First-principles data

Ru3Sb in Pmmn, #59 / PBEsol / bulk modulus B0: 260 GPa
ordered PbZr0.5Ti0.5O3 in R3m, #160, biaxially strained by -0.8% in the (0001) plane / LDA / V/N: 12.8 Å³ per atom
MnAl in Pm-3m / PBEsol (remark: doubtful: the cell is unstable against strain in DFT) / elastic stiffness constant C11: 151.2 GPa / elastic stiffness constant C12: 174.7 GPa / elastic stiffness constant C44: 109.7 GPa
sinoite (Si2N2O) / PBEsol / computed band gap: 4.83 eV
GaTe, sheet, +0.5% biaxial strain in its plane / PBEsol / average electron effective mass: 0.28 m0
tetragonal LiYO2 / PBEsol / bulk modulus B0: 106 GPa
GeSi3 in P3m1, -3% biaxial strain in the (0001) plane / PBE (remark: without LO-TO splitting) / top zone-centre optical mode: 512 cm^-1; vs lab value: Si0.75Ge0.25 (diamond-type random alloy, Fd-3m): highest zone-centre phonon 502 cm⁻¹ (film, 300 K, Raman scattering)
TiNbN2 in P4/mmm, #123 / LAK (remark: doubtful) / average Fermi velocity: 7.884 10⁵ m/s
KAgZrS3 in Cmcm, #63 / PBE / crystal density: 3.920 g/cm^3 / average nearest-neighbor distance: 2.617 Å / cell length a: 3.854 Å / b-axis length: 14.50 Å / c-axis lattice parameter: 10.13 Å / ⟨d⟩ from the Ag site to its 4 NNs: 2.487 Å
SnBi2Te4, atomically thin sheet / LDA / directionally averaged hole effective mass (harmonic mean): 0.183 m0
GeO2 in I-4m2, #119, biaxially strained by +1% in the (100) plane / BLYP / computed direct band gap: 3.377 eV; vs lab value: unstrained GeO2 (rutile, P42/mnm): band gap 4.68 eV
AgGaAsCl in I212121, #24 / PBE / average electron effective mass: 0.10 m0
NiBr2, atomically thin sheet, εyy = +2%, other strain components zero, y in-plane and ⊥ shortest lattice vector / PBE / computed band gap: 0.88 eV
BaSnO3 in Imma, #74, uniaxially strained by +0.8% along [001] / PET-MAD-S 1.6+D3(BJ) (machine-learned potential) (remark: doubtful) / V/N: 14.0 Å³ per atom; vs lab value: unstrained BaSnO3 (Pm-3m): volume 13.87 Å³/atom (diffraction)
SiO2 in Pna21, #33, biaxially strained by -1.5% in the (001) plane / vdW-DF2 / V/N: 13.7 Å³ per atom; vs lab value: unstrained SiO2 (P3121): volume 12.58 Å³/atom (diffraction)
Sc2Pb2CP2 in P-6m2, #187, at the lattice parameters of Sc2Cd2CP2 / PBE / average nearest-neighbor distance: 2.335 Å / average first-shell bond length around the Pb site: 2.285 Å